compound	space group	system	method	remark	result	experiment
rhombohedral TaNbC$_2$	#166	-	PBE	-	volumetric mass density 11.00 g/cm^3; ΔE vs. competing phases 7 meV per atom; atomization energy per atom 8.29 eV atom⁻¹; density of states at the Fermi energy 0.35 per eV per atom	-
Cs2CuInCl6	I4/mmm	-	r2SCAN+rVV10	-	magnetization M 0.00 μB per atom	-
LuTl3B	Pm-3m	-	r2SCAN	-	volumetric mass density 10.89 g/cm^3; ΔE vs. competing phases 951 meV per atom; atomization energy per atom 2.69 eV atom⁻¹; density of states at the Fermi energy 0.51 per eV per atom	-
monoclinic V$_2$F$_5$	#14	-	r2SCAN+U	-	volumetric mass density 3.86 g/cm^3	-
monoclinic Ca$_5$Mn$_4$O$_{10}$	#5	-	r2SCAN+U	-	mean atomic volume 12.7 A^3/atom	-
cubic Na$_3$VSe$_4$	#217	-	r2SCAN+rVV10	-	bulk modulus B 26 GPa	-
monoclinic Li$_2$FeGeO$_4$	#8	-	r2SCAN+U	-	magnetization M 0.00 μB per atom	-
orthorhombic Ba$_2$ZnSb$_2$	#72	-	r2SCAN	-	formation enthalpy -1.08 eV atom⁻¹	-
LuCuAs2	P4/nmm	-	HSE06	-	computed bandgap energy 0.00 eV	-
Sc3MgFe2Si4	Cm	-	r2SCAN	-	formation enthalpy -0.59 eV atom⁻¹	-
orthorhombic LaAuGa	#44	-	r2SCAN	-	magnetization M 0.00 μB per atom	-
hexagonal Hf$_9$S	#187	compare: mixture	PBEsol	-	GGA-PBEsol bandgap E$_g$ 0.00 eV	-
hexagonal Laves phase TiFe$_2$	-	spin polarization neglected	r2SCAN	-	volumetric mass density 7.41 g/cm^3; atomization energy per atom 4.56 eV atom⁻¹; density of states at the Fermi energy 1.37 per eV per atom	-
orthorhombic Mn$_2$FeBr$_3$Cl$_3$	#31	-	r2SCAN+U	-	mean atomic volume 24.4 A^3/atom	-
tetragonal CuBe$_2$AsS	#129	-	r2SCAN+rVV10	-	shear modulus μ 31 GPa; Young's modulus (Y) 76 GPa	-
MgMn6Ga4Sn2	P6/mmm	double counting: fixed, kelvin: 600	PBEsol+DMFT at 600 K with a fixed double counting, paramagnetic	-	DMFT bandgap E$_g$ in the PM phase 0.0 eV; maximum persistent local magnetic moment along one axis in the paramagnetic state (DMFT) 2.9 μB; maximum instantaneous local moment along a single axis (DMFT) 3.22 μB	-
monoclinic NaCaMn$_2$O$_4$	#12	-	r2SCAN	-	volumetric mass density 4.31 g/cm^3; ΔE vs. competing phases 69 meV per atom; atomization energy per atom 4.87 eV atom⁻¹; density of states at the Fermi energy 0.03 per eV per atom	-
tetragonal LaCrSiN	#129	-	r2SCAN	-	mean atomic volume 16.9 A^3/atom	-
Th2MgH6	I4/mmm	-	r2SCAN+rVV10	-	bulk modulus B 79 GPa	-
tetragonal Gd$_2$YbSnC	#123	-	r2SCAN	-	magnetization M 2.80 μB per atom	-
hexagonal ZrTiAl$_4$	#186	-	r2SCAN	-	mean atomic volume 16.7 A^3/atom	-
NiCuAl	P-3m1	-	r2SCAN	-	shear modulus μ 54 GPa; Young's modulus (Y) 146 GPa	-
tetragonal Ti$_4$Ag	#139	spin polarization neglected	r2SCAN	-	mean atomic volume 17.2 A^3/atom	-
hexagonal PaCo$_3$B$_2$	#191	-	r2SCAN	-	magnetization M 0.12 μB per atom	-
rhombohedral Mn$_2$CrSbO$_6$	#146	-	r2SCAN+rVV10	-	mean atomic volume 11.1 A^3/atom	Mn2CrSbO6 (P21/c): volume = 10.63 Å³/atom (300 K, diffraction)
MgP2	Pna21	-	r2SCAN	-	formation enthalpy -0.48 eV atom⁻¹	-
SrHgTe2	C2/m	-	r2SCAN+rVV10	-	magnetization M 0.00 μB per atom	-
Cs2MgVF6	Fm-3m	-	r2SCAN+U	-	formation enthalpy -3.26 eV atom⁻¹	-
orthorhombic Y$_3$Pd$_4$Si$_4$	#71	-	r2SCAN	-	formation enthalpy -0.98 eV atom⁻¹	-
hexagonal AuCN	#183	-	r2SCAN	-	mean atomic volume 17.4 A^3/atom	-
orthorhombic EuBeH$_4$	#63	-	PBE	-	largest atomic magnetic moment 6.53 μB; spontaneous magnetization 1.25 T; magnitude of the spin polarization at the Fermi level 86 %; energy by which FM order is favored over the best competing order 6 meV per magnetic atom	-
orthorhombic SrSm$_2$BeO$_5$	#17	-	DD-r2SCANH	4f levels left out	computed bandgap energy 6.41 eV	-